DFT results

revPBE gives Au4AgIn2Sn in Pmm2 (remark: doubtful: the k-mesh, or the interpolation on it, may be too coarse) a DOS near E_F (about ±0.2 eV) of 0.323 states/eV per atom.

HSE06@PBE gives ordered Mg0.375Zn0.625O in #44 (+1.5% biaxial strain in the (010) plane) a calculated electronic band gap of 3.20 eV.

RPBE gives Al5InN6 in #156 (+1.8% shear strain between [0001] and [11-20]) a conduction-band effective mass of 0.41 mₑ.

PET-OMAD-S (machine-learned potential) predicts that Al3AsSb2 in #156 has an average volume per atom of 27.0 A^3/atom.

GGA-PBE gives ordered Ge0.1875Si0.8125 in #8 (-1% uniaxial strain along [100]) an average volume per atom of 20.9 A^3/atom.

PET-MAD-S 1.6 (machine-learned potential) gives a sheet of ordered Hf0.5Zr0.5SeTe (+2% uniaxial strain along a shortest lattice vector, other dimensions held) an elastic strain energy of 2.778 meV/atom and a uniaxial stress as force per unit width (positive for tension) of 1.018 N/m.

GGA-PBEsol predicts that Co2OS in #166 (no spin) has a relative energy (reference: run with ferromagnetic initial moments) of 31.31 meV per Co atom.

r²SCAN predicts that MgGe2O3 in #99 has a calculated minimum vertical band gap of 1.850 eV.

RPBE gives rock-salt LiBr in #225 an average volume per atom of 22.4 A^3/atom. In experiments on it, the volume is 20.81 Å³/atom (diffraction).

PBE+D3(BJ) predicts that SiSSe in #156 (+1.5% shear strain between [1-100] and [0001]) has a low-frequency dielectric constant of 13.6.

GGA-PBEsol predicts that PbSi3 in #12 has a calculated electronic band gap of 0.00 eV.

MACE-MPA-0 (machine-learned potential) predicts that SnMoS4 in #12 (remark: doubtful: it includes the strain energy of another functional's geometry) has an E_form of -0.37 eV atom⁻¹.

GGA-PBEsol predicts that 15R-SiC (+2.4% biaxial strain in the (0001) plane, other dimensions held) has a harmonic average of the effective mass of holes over crystal directions of 0.515 mₑ, an elastic strain energy of 21.30 meV/atom and an average of the two in-plane principal stresses (tension taken as positive) of 13.11 GPa. Measurements on unstrained SiC (phase not stated) find a hole mass of 1 m_e (mean value).

GGA-PBE predicts that rutile SnO2 (+3.38% shear strain between [100] and [001]) has a calculated electronic band gap of 0.90 eV. Experiment gives unstrained SnO2 (rutile, P42/mnm) a band gap of 3.6 eV (direct, low temperature).

GGA-PBE gives MnGeN2 in P3m1 (+2% biaxial strain in the (0001) plane, other dimensions held) (remark: not the ground state) a mean Fermi speed of 2.775 10⁵ m/s, a maximum site-projected spin moment of 3.020 μ_B and an average of the two in-plane principal stresses (tension taken as positive) of 0.889 GPa. As measured, unstrained MnGeN2 (phase not stated) has an ordered moment of 4.8 μB (for Mn, 4.2 K).

PET-OMat-S (machine-learned potential) predicts that Al4AgNi2Ru in #166 has a shear modulus (VRH average) of 57.32 GPa, a Hill Young's modulus E_H of 152.3 GPa, an elastic stiffness constant C11 of 252.9 GPa, an elastic stiffness constant C12 of 112.5 GPa, an elastic stiffness constant C13 of 94.96 GPa and an elastic stiffness constant C33 of 226.5 GPa.

DFT-LDA gives ordered Sn0.2Ge0.1Si0.7 in #44 (+3% shear strain between [001] and [100]) an elastic strain energy of 3.772 meV/atom and a shear stress component of 1.847 GPa.

r²SCAN gives GaTi in #129 (remark: without LO-TO splitting) an ω_max(Γ) of 230 cm⁻¹.

DFT-LDA gives a sheet of PtSSe a lattice parameter along the a axis of 3.585 Å, a unit-cell parameter b of 6.216 Å, a mean nearest-neighbour distance of 2.400 Å and a thickness excluding van der Waals radii of 2.605 Å.

GGA-PBE gives MoTi in #65 (at 12 GPa) a lattice parameter along the a axis of 3.107 Å, a unit-cell parameter b of 4.579 Å, a c-axis lattice parameter of 4.219 Å, a volumetric mass density of 7.957 g cm⁻³, a mean nearest-neighbour distance of 2.620 Å and a d_min(Ti–first shell) of 2.620 Å.

GGA-PBEsol gives CsHClF in #46 (-1% biaxial strain in the (010) plane) a low-frequency dielectric constant of 6.4.

GGA-PBEsol gives MgZnO2 in P3m1 (remark: without LO-TO splitting) an ω_max(Γ) of 642 cm⁻¹.

GGA-PBE gives NbZrSnBaO6 in #216 a calculated electronic band gap of 0.00 eV.

PBE+D3 gives Cu4NH in #215 (+2.4% biaxial strain in the (001) plane) an elastic strain energy of 1.631 meV/atom and an average of the two in-plane principal stresses (tension taken as positive) of 1.162 GPa.

GGA-PBEsol predicts that Bi-IV (-0.5% biaxial strain in the (100) plane) has a DOS near E_F (about ±0.2 eV) of 0.542 states/eV per atom and an average of the two in-plane principal stresses (tension taken as positive) of -0.410 GPa.

GGA-PBEsol gives MnZnAs in #129 a DOS near E_F (about ±0.4 eV) of 0.700 states/eV per atom and a maximum site-projected spin moment of 2.816 μ_B.

revPBE+D3(BJ) predicts that CaHBr in P4/nmm (-1% biaxial strain in the (001) plane) (remark: doubtful: it relaxed to a cell whose proportions differ from the given one's by over 8%; without LO-TO splitting) has an ω_max(Γ) of 1028 cm⁻¹.

DFT-LDA predicts that Bi2SbSe3 in P3m1 has a minimum optical phonon frequency ω_min at the Γ point (imaginary modes negative) of 21.14 cm⁻¹.

r²SCAN+D3(BJ) gives a sheet of BiSbSe3 (+2% uniaxial strain along a shortest lattice vector) (remark: doubtful) a CBM depth below vacuum of 5.13 eV.

HSE06+D3(BJ) gives Zn3InAlO6 in R3m (+2% uniaxial strain along [0001], other dimensions held) a calculated electronic band gap of 2.96 eV.

r²SCAN+rVV10 gives GaBNAs in P-6m2 (at 1 GPa) an average volume per atom of 16.8 A^3/atom.

MACE-MPA-0 (machine-learned potential) gives HfLa2SrO6 in #14 (+2.4% shear strain between [001] and [010]) an elastic strain energy of 1.361 meV/atom and a shear stress component of 1.169 GPa.